Calculated properties

At the vdW-DF-cx level, the (11-20) surface plane of PtRu [P-6m2] (t_film = 8.2 Å) (remark: doubtful: it includes the strain energy of another functional's geometry) shows a surface energy σ of 2.90 J m⁻².
At the PBE0@PBE level, the (010) surface plane of demicheleite-(I) (BiIS) [Pnma] (t_film = 4.2 Å) shows a calculated min. direct gap of 3.743 eV. Experiment gives bulk BiIS (Pnma) a smallest direct gap of 1.63 eV (room-temperature photoluminescence peak).
At the PBE+D3(BJ) level, a sheet of HfZrN2Cl2 [C2/m] (2 layers) shows a cleaving energy of 0.29 J m⁻².
According to DFT (PBEsol), the (10-11) surface plane of trigonal Te (t_film = 5.3 Å) has an average nearest-neighbor distance of 2.697 Å and a slab thickness between the outermost nuclei of 5.948 Å.
At the PW91 level, O(i) (q = 0) in rock-salt PSc (supercell size: 32 atoms) shows a mean density of states in a window of roughly ±0.4 eV centred on EF of 0.143 states/eV per atom.
According to MACE-MPA-0 (machine-learned potential), Si(Ge) (q = 0) in CGe3Si4 [P-43m] (32-atom cell, chemical potentials of the pure elements) has a formation energy of -0.12 eV.
According to rSCAN, Hf(La) in B2 HgLa (substitution level 1/16) (remark: doubtful) has a mean density of states in a window of roughly ±0.4 eV centred on EF of 1.070 states/eV per atom.
According to DFT (r2SCAN), the (11-20) surface plane of CuPt-ordered Ga0.5Al0.5As [R3m] (t_film = 10.2 Å) (remark: doubtful: it includes the strain energy of another functional's geometry) has a surface energy σ of 0.79 J m⁻².
At the PBE+D3(BJ) level, a sheet of MnBiSbTe4 [R3m] (2 layers) shows an average nearest-neighbor distance of 2.947 Å, a thickness between the outermost atoms of 24.09 Å and a mean layer spacing of 13.38 Å.
According to DFT (r2SCAN), a neutral N vacancy in NaNCO [R3m] (52-atom cell, from the pure elements) has a formation energy of 3.58 eV.
According to r2SCAN+rVV10, the (11-20) surface of C2Si [P3m1] (4.4 Å film) has an ionization potential of 4.99 eV.
At the DFT (PBE) level, Pb(Bi) in BiGaMg4 [R-3m] (x_Pb = 25%) (remark: doubtful: the cell isn't fully relaxed) shows a mean density of states in a window of roughly ±0.4 eV centred on EF of 0.182 states/eV per atom.